compound	symmetry	case	functional	remark	result	experiment
Ti2CH	R-3m	-	PET-OMat-S (machine-learned potential)	-	formation enthalpy -0.7 eV per atom	-
ZrTiO4	Cmmm	shear strain of +1.5% between the [100] and [001] directions	rigid-ion Morse (force field)	-	strain energy 1.662 meV atom⁻¹; σ_shear 3.065 GPa	-
Ga2AlP3	P3m1	-	PBE0@PBE	-	calculated minimum direct band gap 2.978 eV	-
InSe	-	sheet, uniaxially strained by +4% along a shortest lattice vector	DFT (PBE)	-	hole conductivity effective mass (directional harmonic mean) 0.732 mₑ; strain energy 6.818 meV atom⁻¹; uniaxial stress (tension positive) 0.961 N/m	-
Ni3Al5	P4/mmm	biaxial ε∥ = -1%, (001) plane	DFT (PBEsol)	-	V/N 13 A^3/atom	-
rhombohedral Sb	R-3m	at a pressure of 1.5 GPa	MS2	doubtful	density of states within about 0.2 eV of the Fermi energy 0.147 states/eV per atom	-
PbSn3S4	R-3m	-	CHGNet 0.3.0 (machine-learned potential)	-	V/N 26 A^3/atom	-
PtSe	P4_2/mmc	-	MACE-MPA-0 (machine-learned potential)	-	V/N 22 A^3/atom	-
gamma-TiCu	-	at a pressure of 4 GPa	DFT (PBE)	-	lowest optical phonon frequency at Γ (imaginary shown as negative) 181.3 1/cm	-
HfZr2TiO8	P2	shear strain of +0.75% between the [010] and [001] directions	PBEsol+U	-	strain energy 0.106 meV atom⁻¹; σ_shear 0.336 GPa	-
TiMo4Cr3N8	P3m1	biaxial ε∥ = -4.5%, (0001) plane	MACE-MPA-0 (machine-learned potential)	-	strain energy 88.67 meV atom⁻¹; average in-plane normal stress (+ tensile, − compressive) -35.83 GPa	-
AlB2N3	R32	at a pressure of 1 GPa	r²SCAN+rVV10	-	electron effective mass m* 0.65 mₑ	-
GaAsP2	-	sheet, uniaxially strained by -0.75% along a shortest lattice vector	WC	doubtful	EA 5.2 eV	-
WS3	Pm-3m	-	r2SCAN meta-GGA	doubtful: it includes the strain energy of another functional's geometry	formation enthalpy 0.0 eV per atom	-
GaAlAsSb	P3m1	biaxial ε∥ = -0.5%, (0001) plane	DFT (PBE)	-	V/N 27 A^3/atom	-
ZrPtS4	P2/m	on the lattice of TiPtS4	PBE+D3(BJ)	without LO-TO splitting	highest Γ-point phonon frequency 365 1/cm	-
AgCl	P63mc	-	DFT (PBEsol)	doubtful	direction-averaged optical dielectric constant 4.181; directionally averaged long-wavelength refractive index 2.045	AgCl (Fm-3m): electronic permittivity 4, refractive index 2 (infrared)
YN	Fm-3m	in the InN lattice	PW91	doubtful	density of states within about 0.2 eV of the Fermi energy 0.021 states/eV per atom	-
SrPdO2	P4/mmm	in the BaPdO2 lattice	MACE-MPA-0 (machine-learned potential)	-	elastic modulus C44 11.05 GPa; polycrystalline Poisson's ratio ν (Hill average) 0.295; longitudinal sound velocity vl (polycrystalline) 3.990 km/s; polycrystalline shear wave velocity 2.150 km/s; ΘD (elastic) 279.4 K	-
Hf3GeO8	R-3	-	PET-OMAD-S+D3(BJ) (machine-learned potential)	doubtful	elastic modulus C44 122.4 GPa; polycrystalline Poisson's ratio ν (Hill average) 0.303; longitudinal sound velocity vl (polycrystalline) 6.412 km/s; polycrystalline shear wave velocity 3.407 km/s; ΘD (elastic) 519.9 K	-
Zr2S3Se	P3m1	-	PBE+D3(BJ)	doubtful	V/N 22 A^3/atom	-
WMoN2	Imm2	+3.6% (001) biaxial strain, out-of-plane dimension fixed	PET-OMat-S (machine-learned potential)	-	strain energy 64.20 meV atom⁻¹; average in-plane normal stress (+ tensile, − compressive) 25.64 GPa	-
TaW4	C2/m	-	EAM (force field)	-	V/N 16 A^3/atom	-
SbP4TaO10	Pc	-	r2SCAN meta-GGA	-	V/N 15 A^3/atom	-